Q: What does PET-OMat-S (machine-learned potential) give for Ni3Sn4 (C2/m) (-3% biaxial strain parallel to (100))?
A: The mean atomic volume is 17.7 Å³ per atom.
In the lab, unstrained Ni3Sn4 (C2/m) shows a volume of 17.86 Å³/atom (diffraction).

Task: estimate the DFT (PBEsol) result for BiInGa2O6 (P-3m1).
Answer: CBM effective mass 0.24 m0

Q: What does DFT (PBE) give for Ga4N2PAs (P3m1) (+2.25% uniaxial strain along [0001], other dimensions held)?
A: The density of states within about 0.2 eV of the Fermi energy is 0.093 states/eV per atom, the E_strain is 5.248 meV per atom and the uniaxial stress σ (positive in tension) is 4.313 GPa.

Q: What does DFT (r2SCAN) give for ScInN2 (P4/mmm)?
A: The lowest ω_opt(Γ) (< 0 if imaginary) is 159.3 cm-1 and the average high-frequency dielectric constant is 8.868.

Q: What does DFT (PBE) give for silica (C2/c) (-1.6% biaxial strain parallel to (010))?
A: The unit-cell edge length a is 8.809 Å, the cell length b is 4.972 Å, the unit cell dimension c is 8.834 Å, the crystal density is 2.226 g/cc, the average nearest-neighbour interatomic distance is 1.629 Å and the minimum distance from O to its nearest neighbors is 1.622 Å.
When unstrained SiO2 (phase not stated) is measured, the density is 2.65 g/cm³ (crystalline).

Q: What does WC give for LiBr2F (P4/mmm)?
A: The mean atomic volume is 21.9 Å³ per atom.

Q: What does DFT (PBEsol) give for PbSnTi2O6 (P4/mmm) (remark: doubtful)?
A: The CBM effective mass is 0.64 m0.

Task: estimate the SevenNet-l3i5 (machine-learned potential) result for YSc4AlN6 (C2).
Answer: arithmetic mean of the Voigt and Reuss shear moduli 124.7 GPa and polycrystalline Young's modulus (Hill) 309.1 GPa

Q: What does RPBE give for L12 TiPd3 (Pm-3m)?
A: The lowest ω_opt(Γ) (< 0 if imaginary) is 128.8 cm-1.

Task: estimate the PET-OMAD-S (machine-learned potential) result for CuPt-ordered In2PAs (-1.5% biaxial strain parallel to (10-10)).
Answer: E_strain 4.204 meV per atom and avg. in-plane stress (+ = tension) -1.665 GPa

Q: What does hybrid DFT (HSE06) give for Ge2Si3 (C2/m) (+2.4% biaxial strain parallel to (001))?
A: The calculated E_gap is 0.72 eV.

Q: What does SevenNet-l3i5 (machine-learned potential) give for VNiSi (F-43m)?
A: The lowest ω_opt(Γ) (< 0 if imaginary) is 282.9 cm-1.

Task: estimate the MACE-MPA-0 (machine-learned potential) result for ZnHgSSe (Pmm2) (+3% biaxial strain in the (001) plane, other dimensions held).
Answer: E_strain 13.75 meV per atom and avg. in-plane stress (+ = tension) 2.721 GPa

Q: What does DFT (r2SCAN) give for B20 cobalt monogermanide (P2_13)?
A: The lowest ω_opt(Γ) (< 0 if imaginary) is 144.2 cm-1.

Q: What does DFT-LDA give for Tl2TeCl6 (Fm-3m) (+2% uniaxial strain along [001])?
A: The crystal density is 5.342 g/cc, the average nearest-neighbour interatomic distance is 2.719 Å, the minimum distance from Te to its nearest neighbors is 2.514 Å, the d_max from Te to its first coordination shell is 2.526 Å and the strain averaged over the two transverse directions is -0.653 %.

Q: What does DFT-LDA give for TiVN2 (Pmm2) (+2% (010) biaxial strain, out-of-plane dimension fixed)?
A: The density of states within about 0.2 eV of the Fermi energy is 0.796 states/eV per atom, the mean carrier speed at the Fermi energy is 2.108 10⁵ m/s, the E_strain is 17.79 meV per atom and the avg. in-plane stress (+ = tension) is 15.92 GPa.